Computed values

Formula & Symmetry & System & Theory & Remark & Maximum zone-center phonon frequency (no LO-TO splitting) [1/cm] & measured \\
\hline
CrMoN2 & R-3m & - & SevenNet-0 (machine-learned potential) & not the ground state; without LO-TO splitting & 662 & - \\
GaS & - & two-dimensional crystal & PBEsol & without LO-TO splitting & 359 & - \\
Na4SrSe2I2 & P4/mmm & - & PBEsol & without LO-TO splitting & 256 & - \\
tetragonal SnPbTe$_2$ & P4/mmm, no. 123 & uniaxial [100] strain of +1.5%, laterally clamped & PET-MAD-S 1.6 (machine-learned potential) & without LO-TO splitting & 68 & unstrained Pb0.5Sn0.5Te (alloy, cubic rocksalt, Fm-3m): highest zone-centre phonon 41.13 cm⁻¹ (300 K, inelastic neutron scattering) \\
Li2AgPd & Fm-3m & - & RPBE & without LO-TO splitting & 413 & - \\
rhombohedral AlGaN$_2$ & R$\bar{3}$m, no. 166 & - & PBEsol & without LO-TO splitting & 683 & - \\
rock-salt TiN & Fm$\bar{3}$m, no. 225 & - & PBE & without LO-TO splitting & 507 & - \\
orthorhombic B$_4$N$_3$P & Amm2, no. 38 & - & r2SCAN & without LO-TO splitting & 1123 & - \\
trigonal GaIn$_5$Se$_5$S & P3m1, no. 156 & - & SevenNet-l3i5+D3(BJ) (machine-learned potential) & without LO-TO splitting & 264 & - \\
ZnO & F-43m & -1% biaxial strain in the (111) plane & PET-MAD-S 1.6 (machine-learned potential) & without LO-TO splitting & 401 & ZnO (P63mc): highest zone-centre phonon 552 cm⁻¹ (the silent B1 mode, at 10 K, by inelastic neutron scattering, on a single crystal) \\
orthorhombic Ta$_2$O$_5$ & Cmmm, no. 65 & +1% isotropic strain within the (001) plane & PBEsol & without LO-TO splitting & 811 & - \\
rutile-type ZrO2 & P42/mnm & +3.6% biaxial strain in the (001) plane, other dimensions held & PBE & without LO-TO splitting & 672 & unstrained ZrO2 (monoclinic, P21/c): highest zone-centre phonon 753 cm⁻¹ (powder, Raman spectroscopy) \\
rhombohedral HfMg & R$\bar{3}$m, no. 166 & - & PBEsol & without LO-TO splitting & 230 & - \\
orthorhombic TaCr & Cmmm, no. 65 & - & PBEsol & without LO-TO splitting & 246 & - \\
KLiNb2O6 & R3 & - & SevenNet-0+D3(BJ) (machine-learned potential) & without LO-TO splitting & 884 & - \\
orthorhombic YGa$_2$N$_3$ & Immm, no. 71 & - & SevenNet-0 (machine-learned potential) & without LO-TO splitting & 537 & - \\